crystal, symmetry, case, method, theoretical band gap [eV], experiment
CH8N4O4Te, P-1, -, HSE06+D3(BJ), 4.48, -
InNiIrMg, "F-43m, no. 216", -, r²SCAN-L, 0.00, -
Ag2PbC2O6, "P-3, no. 147", on the lattice of CaAg2C2O6, DSH, 5.28, -
YLaO3, "Imma, no. 74", -, DFT-HSE06, 5.27, -
Cu2HgSnS4, I-42m, -1% biaxial strain in the (001) plane, DFT-HSE06, 0.80, "unstrained Cu2HgSnS4 (I-42m): band gap = 0.9 eV (powder, diffuse reflectance)"
GeH3Cl, Cmc21, "+2% biaxial strain in the (001) plane, other dimensions held", HSE06+D3, 6.17, -
V2CSn, "Ama2, no. 40", -, WC, 0.00, -
V3Rh2Pt, P4/mmm, -, DFT-PBEsol, 0.00, -